Formula; Symmetry; Case; Theory; Remark; Result; observed
TiRuCoGa; F-43m; pressurized to 8 GPa; HSE06; doubtful; computed band gap 0.45 eV; -
NbMoV2C2; P4mm; -; HSE06; -; volume 11.6 Å³/atom; -
CdHfN2; P3m1; -; PBEsol; -; volume 13.4 Å³/atom; -
Ca5B3O9F; Cm; +1.5% uniaxial deformation along [010], cell otherwise fixed; r2SCAN+D3(BJ); -; computed band gap 4.85 eV; -
CoAuSn4; P4/mmm; -; HSE03; without LO-TO splitting; highest zone-center phonon frequency 175 cm-1; -
ZrPt2S2Te4; P3m1; +2.25% equibiaxial strain in (0001), other strain components zero; optB88-vdW; -; "density of states within about 0.2 eV of the Fermi level 0.472 states/eV per atom; energy relative to the unstrained cell 11.22 meV/atom; mean in-plane stress, positive in tension 2.972 GPa"; -
As4SeS3Cl4; Cm; -; optB88-vdW; doubtful: it includes the strain energy of another functional's geometry; energy of mixing from AsSCl and AsSeCl in the P21/m structure 5.580 meV/atom; -
Sn2TaSe4Te2; P3m1; -; HSE06+D3(BJ); -; formation energy -0.40 eV/atom; -
Au2Ga2Te3Se; C2; -; PBEsol; -; bulk modulus 57 GPa; -
In2GaAlP4; P3m1; -; HSE06; without LO-TO splitting; highest zone-center phonon frequency 443 cm-1; -
BeZn2Se3; Imm2; at the lattice parameters of BeZn2S3; HSE06; -; computed band gap 3.20 eV; -
Nb6TaZn; I4/mmm; -; HSE06; -; volume 17.6 Å³/atom; -
PbTi2SnO6; Amm2; -; LDA; doubtful; "mean electronic relative permittivity 6.519; long-wavelength refractive index (mean over directions) 2.553"; -
LaScCu2O4; P-3m1; -; r2SCAN; -; volume 15.5 Å³/atom; -
Mg4ZnAl; I422; -; HSE06; -; computed band gap 0.00 eV; -
In6NP2As3; P3m1; (0001) in-plane biaxial strain of +1%; r2SCAN+D3(BJ)-ATM; -; "energy relative to the unstrained cell 2.079 meV/atom; mean in-plane stress, positive in tension 1.312 GPa"; -
InSnSb2; R-3m; -; HSE06; doubtful; density of states within about 0.2 eV of the Fermi level 0.410 states/eV per atom; -
BAl3N3P; Amm2; -; AM05; -; formation energy -0.98 eV/atom; -
TaCr2; Fd-3m; +2% axial strain in the [111] direction; HSE06; -; computed band gap 0.00 eV; -
Ba2GaO4; I4/mmm; -; SevenNet-0 (machine-learned potential); -; "shear modulus (Hill average) 36.23 GPa; Young's modulus (Hill average) 95.97 GPa; elastic constant C11 134.5 GPa; elastic constant C12 67.50 GPa; elastic constant C13 70.41 GPa; elastic constant C33 134.7 GPa"; -
CuHg2BS4; I-4; +0.75% axial strain in the [100] direction; HSE06; -; volume 19.3 Å³/atom; -
RuAsSe; P21/c; -; PBEsol; -; elastic Debye temperature 444.8 K; -
fluorite-type FeSi2; -; -; WC; -; "density of states within about 0.2 eV of the Fermi level 0.878 states/eV per atom; mean Fermi velocity 4.073 10⁵ m/s"; -
Sc6BiSb2S3; C2/m; -; r2SCAN; -; "mean distance from Bi to its 6 nearest neighbours 2.940 Å; mean distance from Sb to its 6 nearest neighbours 2.902 Å"; -
ZrCo2Al; I4/mmm; -; HISS; -; "density of states within about 0.4 eV of the Fermi level 0.338 states/eV per atom; spin polarisation near the Fermi level -28.01 %; largest spin moment on one atom 1.829 μB"; -
Sc2InGaN4; P3m1; +0.8% axial strain in the [0001] direction; evGW0@r2SCAN; -; computed smallest direct gap 2.515 eV; -
AlVW; P3m1; -; TM; -; volume 14.6 Å³/atom; -
ZrCoZn; Cmcm; -; MACE-MPA-0 (machine-learned potential); -; volume 15.5 Å³/atom; -
Ta2O5; Pmmn; (100) in-plane biaxial strain of -0.8%; r2SCAN+rVV10; -; volume 13.6 Å³/atom; unstrained Ta2O5 (Pmmm): volume = 12.73 Å³/atom (diffraction)
ZnInGaHfN4; Pm; -; optB88-vdW; -; mean electron effective mass 0.15 m_e; -
ZrCu2Ga; Fm-3m; -0.75% uniaxial strain along [111]; SevenNet-0 (machine-learned potential); -; volume 15.3 Å³/atom; -
AlBN2; R3m; at 15 GPa; r2SCAN; without LO-TO splitting; highest zone-center phonon frequency 1217 cm-1; -